Calculated properties

A slab model of the (0001) surface of intermetallic CrPd3Cu3 (thickness ≈ 11 Å, indices referred to the ordered cell, V substituted for the outermost Cr) was studied in PBEsol, where its mean distance to the nearest neighbour equals 2.527 Å, its height between the outermost atoms equals 8.797 Å and its distance from a replaced site to the nearest atom of the rest of the film equals 2.489 Å.

monoclinic intermetallic Mn2Ir2Ni5 [C2/m, no. 12] was studied in r²SCAN, where its volume equals 12.1 Å³ per atom.

triclinic Sc4Al4SO11 [P1, no. 1] (intermediate pair) was studied in HSE06, where its lattice constant a equals 7.385 Å, its lattice constant b equals 7.315 Å, its lattice constant c equals 7.418 Å and its shortest distance between the two S atoms equals 3.800 Å.

The point defect N_{P} (site 3 of 3) in orthorhombic Ga8P6AsSb [Amm2, no. 38] (with 16.7% nitrogen) was studied in r²SCAN, where its lattice constant a equals 7.705 Å, its lattice constant b equals 7.735 Å, its lattice constant c equals 10.86 Å, its mean distance from the doped site to its 4 nearest neighbours equals 2.063 Å and its change in volume per atom equals -6.097 %.

Within r²SCAN, the (110) facet of rocksalt GaN (10.5 Å thick film) is found to have a mean distance to the nearest neighbour of 2.042 Å, a distance between the film's outermost nuclei of 8.790 Å and a shortest distance between two atoms of 1.981 Å.

Within AM05, hexagonal W2MoN3 (tungsten molybdenum nitride) [P-6m2, no. 187] is found to have a density of states within about 0.4 eV of the Fermi level of 0.517 states/eV per atom.

Within LDA, a neutral Ni vacancy (next to 9 Ni and 1 P) in LaNi8P2 [C2/m] (33-atom cell) is found to have a density of states within about 0.4 eV of the Fermi level of 0.772 states/eV per atom.

Within HSE06, the neutral point defect V_{Zr} (site 1 of 2) in rhombohedral Hf4Zr3C7 (hafnium zirconium carbide) [R-3m, no. 166] (42-atom supercell, elemental reference states) (remark: doubtful: it includes the strain energy of another functional's geometry) is found to have a formation energy of 10.92 eV.

Within LDA, the point defect Al_{Sn} in rhombohedral SnZrCl6 (tin zirconium chloride) [R-3, no. 148] (1 out of 4) (remark: doubtful: it includes the strain energy of another functional's geometry) is found to have a substitution energy of -0.45 eV.

Within PBEsol, monoclinic CuMnBiSe3 (copper manganese bismuth selenide) [P2_1/m, no. 11] (remark: not the ground state) is found to have a formation energy of -0.24 eV per atom.

Within LDA, altaite (PbTe) is found to have a longitudinal speed of sound in a polycrystal of 3.249 km/s, a transverse speed of sound in a polycrystal of 1.866 km/s and an elastic Debye temperature of 192.7 K. Experiment gives it a longitudinal speed of sound of 2900 m/s (NaCl type), a transverse speed of sound of 1559 m/s and a Debye temperature of 125 K (cubic, single crystal).

Within BEEF-vdW, the (100) surface of BaTiRhP2 [I-4m2] (7.9 Å film) (remark: doubtful: it includes the strain energy of another functional's geometry) is found to have a surface energy of 1.34 J/m².

The (100) facet of orthorhombic intermetallic Ta3WMo2 [Cmmm, no. 65] (4.6 Å thick film) was studied in HSE06, where its work function equals 4.78 eV.

Within PET-MAD-S 1.6 (machine-learned potential), rhombohedral ordered Sn0.8Ge0.2Te [R-3m, no. 166] is found to have a lowest optical phonon at the zone centre (negative if imaginary) of -48.57 cm⁻¹.

The point defect Br_{Se} in tetragonal Cu2InBSe4 [I-4, no. 82] (1 out of 20) was studied in BEEF-vdW (remark: doubtful: the moment doesn't fit the electron count, so bands are partly filled on this k-mesh), where its net spin moment of the cell equals 0.793 μB and its largest spin moment on one atom equals 0.210 μB.

Within PBEsol, a slab model of the (10-10) surface of MgCd3Zn2S6 (magnesium cadmium zinc sulfide) (t_film ≈ 12 Å, surface ∥ parent {11-20}_hex, Te replacing the outermost S) is found to have a mean distance to the nearest neighbour of 2.387 Å, a height between the outermost atoms of 11.38 Å and a distance from a replaced site to the nearest atom of the rest of the film of 2.555 Å.

Within PBEsol, triclinic Cs2RbKCd4Sb2As2 [P1, no. 1] is found to have a volume of 31.9 Å³ per atom.

Within LDA, the neutral point defect V_{C} in tetragonal Ti5CN4 [I4/mmm, no. 139] (50-atom supercell, elemental reference states) (remark: doubtful: it includes the strain energy of another functional's geometry) is found to have a formation energy of 0.89 eV.

The (100) surface of Li2TlMnBr6 [P-1] (5.2 Å film) was studied in HSE06 (remark: doubtful: the cells may differ in a second way, such as a distortion that only some of them made, so their differences needn't come from the stated change), where its ionization energy equals 6.54 eV.

Within r²SCAN, the point defect Mn_{Cr} in tetragonal intermetallic Nb6MoCr [I4/mmm, no. 139] (1 out of 4) is found to have a substitution energy of -0.30 eV.

Within HISS, the (110) facet of vacancy-ordered double perovskite Rb2PdBr6 (7.3 Å thick film) is found to have an electron affinity of 5.26 eV.

The (110) surface of TiVRuSn [F-43m] (8.9 Å film) was studied in vdW-DF-cx, where its density of states within about 0.2 eV of the Fermi level equals 0.778 states/eV per atom, its spin polarisation near the Fermi level equals 34.53 % and its largest spin moment on one atom equals 2.470 μB.

Within mBEEF, the (10-11) surface of Sr4Te3 [R-3m] (11.9 Å film) is found to have a theoretical band gap of 0.00 eV.

A neutral Mg interstitial in MgPb3SnS5 [Cm] (30-atom cell) was studied in PBEsol, where its theoretical widest gap near the Fermi level equals 0.415 eV and its theoretical gap between filled and empty levels equals 0.415 eV.

Within MS-PBEl, the (010) facet of orthorhombic MnFeB2 (manganese iron boride) [Amm2, no. 38] (8.7 Å thick film) (remark: doubtful: it includes the strain energy of another functional's geometry) is found to have a surface energy of 3.19 J/m².

monoclinic Na2AlScTe4 (sodium aluminum scandium telluride) [P2/m, no. 10] was studied in HSE06, where its volume equals 28.1 Å³ per atom.

Within HSE06, rhombohedral intermetallic SrNiAl2 [R3m, no. 160] is found to have a density of states within about 0.2 eV of the Fermi level of 0.506 states/eV per atom and a mean Fermi velocity of 5.402 10⁵ m/s.

Within rev-vdW-DF2, Ge2ZnO2Cl2 [P-1] is found to have a theoretical band gap of 2.48 eV.

The (100) facet of α-WB (7.8 Å thick film) was studied in HSEsol, where its theoretical band gap equals 0.00 eV. Experiment gives bulk WB (I41/amd) a band gap of 0 eV (a metal, no gap).

Ca3FeO4 [Pm-3m] was studied in rSCAN (remark: doubtful: the run may have ended in a false, metastable or unconverged electronic or spin state), where its density of states within about 0.4 eV of the Fermi level equals 0.402 states/eV per atom and its spin polarisation near the Fermi level equals -100 %.

orthorhombic Al4InP2Sb3 [Imm2, no. 44] was studied in HSE12s (remark: doubtful: it includes the strain energy of another functional's geometry), where its energy of mixing from In5P2Sb3 and Al5P2Sb3 in the Imm2 structure equals 13.14 meV/atom.

A (110) film of Zr3NbPd2 (about 10 Å thick ({110} on the underlying cubic axes)) was studied in HISS, where its theoretical band gap equals 0.00 eV.